First-principles data

Within r2SCAN+rVV10, GeInSbTe4 (space group Cm) is found to have a volume of 30.8 Å³/atom.
PbZrO3 (space group R-3c) was studied in GGA-PBEsol, where its volume equals 14.0 Å³/atom. Experiment gives PbZrO3 (Pbam) a volume of 14.27 Å³/atom (100 K, diffraction).
CN4Ta5 (space group R-3m) (pressurized to 4.5 GPa) was studied in GGA-PBEsol, where its volume equals 10.5 Å³/atom.
KSScSe (space group R3m) was studied in GGA-PBEsol, where its volume equals 23.8 Å³/atom.
Within r²SCAN, MAX-phase CGaTi2 is found to have a cell parameter a of 3.071 Å, a unit-cell parameter c of 13.36 Å, a density ρ of 5.401 g/cm³, a mean NN distance of 2.288 Å, a shortest Ga–neighbor distance in the first coordination shell of 2.822 Å and a distance from Ga to its farthest first-shell neighbor of 3.071 Å. In the lab, CGaTi2 (P63/mmc) shows a = 3.07, c = 13.52 Å (MAX phase).
Within PBEsol+DMFT, IrRu7 (space group Fm-3m) is found to have a largest screened d-shell local moment in the paramagnetic phase of 0.130 Bohr magnetons, a largest equal-time local magnetic moment of any d shell of 1.595 Bohr magnetons and an effective mass enhancement of 1.190.
Within r²SCAN, GaSiTa2 (space group P63/mmc) is found to have a cell parameter a of 3.545 Å, a unit-cell parameter c of 12.80 Å, a density ρ of 10.96 g/cm³ and a mean NN distance of 2.547 Å.
Lu2Ni8ZnAu (space group P-4m2) was studied in PET-OMat-S (machine-learned potential), where its Voigt–Reuss–Hill shear modulus equals 64.23 GPa, its VRH Young's modulus equals 168.3 GPa, its C11 equals 239.1 GPa, its C12 equals 91.83 GPa, its C13 equals 111.8 GPa and its C33 equals 220.1 GPa.